IrGe in Pnma, orthorhombic | DFT-LDA | volume 15.1 Å3/atom; vs lab value: volume = 15.37 Å³/atom (diffraction)
NaTlAu₂I₄ in I222, orthorhombic | DFT (PBEsol) | volume 35.0 Å3/atom
MgMn2Pt9 in P4/mmm | HSE06 hybrid DFT (remark: doubtful) | volume 15.0 Å3/atom
CoNi₇ in Fm3̄m, cubic | DFT (PBEsol) | volume 10.4 Å3/atom